DFT results

rev-vdW-DF2 gives the barium gallium oxide Ba3GaO5 [I4/mcm] a density of states within about 0.4 eV of the Fermi level of 1.069 states/eV per atom.

SCAN predicts that RhCu2In intermetallic [I-4m2] has a density of states within about 0.2 eV of the Fermi level of 0.323 states/eV per atom and a mean Fermi velocity of 7.838 10⁵ m/s.

HSE06 hybrid DFT gives chalcopyrite CuAlS2 [I-42d] ((110) biaxial strain, ε = +1.5%) a volume of 19.0 Å³/atom. In the lab, unstrained CuAlS2 (I-42d) shows a volume of 18.57 Å³/atom (diffraction).

vdW-DF2 gives SrMg2Se3 [Immm] (on the lattice of CaMg2Se3) a calculated band gap of 1.94 eV.

EAM (force field) predicts that WPt intermetallic [P-1] (remark: doubtful) has a shear modulus (Hill average) of 29.51 GPa, a Young's modulus (Hill average) of 83.53 GPa, a Poisson's ratio (Hill average) of 0.415, a longitudinal speed of sound in a polycrystal of 3.267 km/s, a transverse speed of sound in a polycrystal of 1.244 km/s and an elastic Debye temperature of 165.1 K.

DD-r2SCANH predicts that the rubidium magnesium copper selenide RbMgCuSe2 [P2/c] (in the KMgCuSe2 lattice) has a calculated smallest direct gap of 4.234 eV.

GGA-PBEsol gives ordered Mg0.8Zn0.2Se [R3m] a calculated smallest direct gap of 1.874 eV.

r2SCAN meta-GGA gives CsGaSbH [P3m1] (remark: doubtful: two programs disagree under PBEsol) a static dielectric constant of 11.3.

PET-MAD-S 1.6 (machine-learned potential) predicts that L10 VIr [P4/mmm] has a formation energy of -0.55 eV/atom.

BEEF-vdW predicts that BaPd2Zn intermetallic [R-3m] has a density of states within about 0.2 eV of the Fermi level of 0.400 states/eV per atom and a mean Fermi velocity of 6.205 10⁵ m/s.

r2SCAN meta-GGA predicts that BeZn4S4Te [R3m] has a mean electron effective mass of 0.21 m_e.

WC predicts that TiTaSb [I4/mmm] (remark: doubtful: it includes the strain energy of another functional's geometry) has a formation energy of -0.36 eV/atom.